{"compound": "Rb₄CaCd₃Cl₁₂", "space_group": "No. 229", "method": "LDA", "energy of formation [eV/atom]": -1.8}
{"compound": "Ta₃NbO₁₀", "space_group": "No. 1", "method": "MACE-MPA-0 (machine-learned potential)", "energy of formation [eV/atom]": -2.9}
{"compound": "Co₃Cu₃Cd₂N₂", "space_group": "No. 115", "method": "MACE-MPA-0 (machine-learned potential)", "energy of formation [eV/atom]": 0.2}
{"compound": "Cs2O6BrCl", "space_group": "Cm", "method": "MACE-MPA-0 (machine-learned potential)", "energy of formation [eV/atom]": -0.9}
{"compound": "Sc₃AlIn₂N₆", "space_group": "No. 12", "method": "MACE-MPA-0 (machine-learned potential)", "energy of formation [eV/atom]": -1.0}
{"compound": "Si₂CGe", "space_group": "No. 156", "method": "PBEsol", "energy of formation [eV/atom]": 0.3}
{"compound": "InGa₅Te₆", "space_group": "No. 8", "system": "two-dimensional structure, 1 layer thick", "method": "PBEsol+D3(BJ)", "remark": "doubtful: it includes the strain energy of another functional's geometry", "energy of formation [eV/atom]": -0.1}
{"compound": "Cs₂Pb₂Cl₃Br₃", "space_group": "No. 47", "method": "r2SCAN+SOC", "remark": "doubtful: it includes the strain energy of another functional's geometry", "energy of formation [eV/atom]": -1.6}
{"compound": "CdCl2-type NiI2", "space_group": "R-3m", "method": "rev-vdW-DF2", "remark": "not the ground state", "energy of formation [eV/atom]": -0.4, "measured": "formation enthalpy = -96.4 kJ/mol, or -0.333 eV per atom (at 298 K, from a review of thermodynamic data)"}
{"compound": "LiCuBi₂O₆", "space_group": "No. 155", "method": "MACE-MPA-0 (machine-learned potential)", "energy of formation [eV/atom]": -1.1}
{"compound": "MgGeN₂", "space_group": "No. 156", "method": "PET-OMat-S (machine-learned potential)", "energy of formation [eV/atom]": -0.4}
{"compound": "wurtzite ZnO", "method": "LDA", "energy of formation [eV/atom]": -1.7, "measured": "formation enthalpy = -348.3 kJ/mol (zincite, 298 K)"}
{"compound": "Hf₄TaC₅", "space_group": "No. 87", "method": "SCAN", "remark": "doubtful: it includes the strain energy of another functional's geometry", "energy of formation [eV/atom]": -1.0}
{"compound": "HfVSe4", "space_group": "C2/m", "system": "sheet, 1 layer", "method": "rev-vdW-DF2", "energy of formation [eV/atom]": -0.9}
{"compound": "GaSe", "system": "two-dimensional structure", "method": "PBE", "remark": "doubtful: it includes the strain energy of another functional's geometry", "energy of formation [eV/atom]": -0.6}
{"compound": "SnSiGe₂O₈", "space_group": "No. 5", "method": "WC", "remark": "doubtful: it includes the strain energy of another functional's geometry", "energy of formation [eV/atom]": -1.8}
{"compound": "WMoTe₄", "space_group": "No. 59", "system": "two-dimensional structure, 1 layer thick", "method": "rev-vdW-DF2", "energy of formation [eV/atom]": 0.0}
{"compound": "In₄PSb₂As", "space_group": "No. 6", "method": "SCAN", "remark": "doubtful: it includes the strain energy of another functional's geometry", "energy of formation [eV/atom]": -0.2}
{"compound": "InTaO4", "space_group": "Cmcm", "method": "PBE", "energy of formation [eV/atom]": -2.2}
{"compound": "Ti₂CN", "space_group": "No. 166", "method": "WC", "remark": "doubtful: it includes the strain energy of another functional's geometry", "energy of formation [eV/atom]": -1.6}
{"compound": "Ca2Pd2In", "space_group": "C2/c", "method": "PBEsol", "energy of formation [eV/atom]": -0.7}
{"compound": "Fe₃Sn", "space_group": "No. 225", "method": "PBEsol", "energy of formation [eV/atom]": 0.0}
{"compound": "Zn₂PBr", "space_group": "No. 160", "method": "PBE+D3(BJ)", "energy of formation [eV/atom]": -0.4}
{"compound": "Sc₂PCl₃", "space_group": "No. 123", "method": "PBE+rVV10L", "remark": "doubtful: it includes the strain energy of another functional's geometry", "energy of formation [eV/atom]": -1.7}
{"compound": "CoCuSi₂", "space_group": "No. 26", "method": "PBE", "energy of formation [eV/atom]": -0.2}
{"compound": "BaZrO₃", "space_group": "No. 140", "method": "r2SCAN", "energy of formation [eV/atom]": -3.6, "measured": "BaZrO3 (Pm-3m): formation enthalpy = -1779.5 kJ/mol (298 K)"}
{"compound": "CdSiBi₂", "space_group": "No. 122", "method": "SevenNet-0 (machine-learned potential)", "energy of formation [eV/atom]": 0.3}
{"compound": "Si₃CGe₂", "space_group": "No. 156", "method": "LDA", "remark": "doubtful: it includes the strain energy of another functional's geometry", "energy of formation [eV/atom]": 0.3}
{"compound": "Na₂PdH₄", "space_group": "No. 139", "method": "SevenNet-0 (machine-learned potential)", "energy of formation [eV/atom]": -0.3}
{"compound": "LuF3", "space_group": "P-3c1", "method": "PBE", "energy of formation [eV/atom]": -3.9, "measured": "LuF3 (Pnma): formation enthalpy = -1701 kJ/mol (298 K)"}
{"compound": "MnP-type NiSi", "space_group": "No. 62", "method": "PBE", "energy of formation [eV/atom]": -0.5, "measured": "formation enthalpy = -86.3 kJ/mol, or -0.447 eV/atom"}
{"compound": "Pb₂ZrTiO₆", "space_group": "No. 123", "method": "SevenNet-0 (machine-learned potential)", "energy of formation [eV/atom]": -2.4}